{"formula": "Gd2O2Se", "sg": "P-3m1", "xc": "GGA-PBEsol", "volume per atom [Å³ per atom]": 17.5, "expt.": "volume 17.81 Å³/atom (diffraction)"}
{"formula": "orthorhombic CdMgO₄Sn₂", "sg": "Imm2", "xc": "MACE-MPA-0 (machine-learned potential)", "formation energy from the elements [eV per atom]": -1.53}
{"formula": "Li2CoCl4", "sg": "Cmmm", "xc": "GGA-PBEsol", "longest center-to-vertex distance in the Co coordination polyhedron [Å]": 2.409}
{"formula": "HfTaAlC", "sg": "P-3m1", "case": "P-3m1 order with 17% unlike pairs", "xc": "PET-OMAD-S (machine-learned potential)", "elastic Debye temperature θD [K]": 406.4}
{"formula": "monoclinic Cl₆CsGe₂Rb", "sg": "Pm", "case": "-1.6% uniaxial strain along [100]", "xc": "GGA-PBEsol", "volume per atom [Å³ per atom]": 31.1}
{"formula": "orthorhombic O₄SiSn", "sg": "Cmmm", "xc": "r²SCAN", "remark": "without LO-TO splitting", "highest Γ-point phonon frequency [cm^-1]": 859}
{"formula": "rhombohedral C₃Hf₂NZr₂", "sg": "R-3m", "xc": "PET-MAD-S 1.6 (machine-learned potential)", "bulk modulus [GPa]": 220}
{"formula": "Ge₂SeTe", "case": "2D sheet, +6% biaxial strain in its plane", "xc": "LDA", "orientationally averaged effective hole mass (harmonic average) [mₑ]": 0.352, "strain energy Es [meV atom⁻¹]": 56.05, "mean in-plane 2D stress (positive = tensile) [N/m]": 6.147}